Computed values

crystal & space group & case & theory & remark & result & expt. \\
\hline
MoCoSi & F-43m & - & MACE-MPA-0 (machine-learned potential) & - & mean atomic volume 14.3 Å³/atom & - \\
LaTiGe2 & Cmcm & (001) surface, 10.4 Å film & PBEsol & - & average distance from each atom to its closest neighbor 2.696 Å; separation of the film's two opposite outermost atomic planes 8.629 Å; minimum atomic pair distance r_min 2.478 Å & - \\
AgNO2 & Imm2 & sheet, 1 layer & rVV10 & - & ionization potential 6.50 eV & - \\
(11-20)-oriented wurtzite zinc(II) sulfide surface & P6_3mc, No. 186 & 5.8 Å thin film & PBE & - & EA 3.53 eV & ZnS (zincblende, F-43m): electron affinity = 3.9 eV \\
BST50 & Amm2, No. 38 & - & r2SCAN & - & calculated largest Eg near the Fermi energy 2.245 eV; calculated HOMO-LUMO energy gap ΔEHL 2.245 eV & Ba0.5Sr0.5TiO3 (alloy, Pm-3m): optical gap = 3.05 eV (film, spin-coated at 5500 rpm on Si, annealed at 850 C, Tauc plot from reflectance) \\
(0 1 0)-oriented NiCoGeSi surface & Pmc2_1, No. 26 & 5.8 Å thin film & PBEsol & - & WF 4.38 eV & - \\
Ga7InAs7Se & P1, No. 1 & closely spaced dopants & PET-OMAD-S (machine-learned potential) & - & defect–defect interaction energy (negative if attractive) 0.327 eV & - \\
TiSc2SiO7 & Cm, No. 8 & - & MACE-MPA-0 (machine-learned potential) & - & mean atomic volume 12.7 Å³/atom & - \\
GaIn3Se4 & P2_1/m, No. 11 & 2D sheet, 1L nanosheet & LDA & doubtful & EA 4.55 eV & - \\
AlCoNbTa & F-43m, No. 216 & Mn replacing Nb (Mn_{Nb}), 1/8 substitution & PBEsol & - & lattice parameter a 6.171 Å; mean distance between the dopant and its 8 nearest neighbours 2.554 Å; relative variation of the volume per atom -1.831 % & - \\
Ga3In2As5 & R3m, No. 160 & - & HSE06 & - & calculated largest Eg near the Fermi energy 0.321 eV; calculated HOMO-LUMO energy gap ΔEHL 0.321 eV & Ga0.6In0.4As (alloy, F-43m): band gap = 0.9 eV (polycrystal, direct, n-type, extrapolated to 0 K, optical absorption) \\
Td-tungsten telluride & - & 2D sheet, 2 ML & PBE & - & WF 4.21 eV & WTe2 (Pmn21): work function = 4.9 eV ((001) face, laser ARPES) \\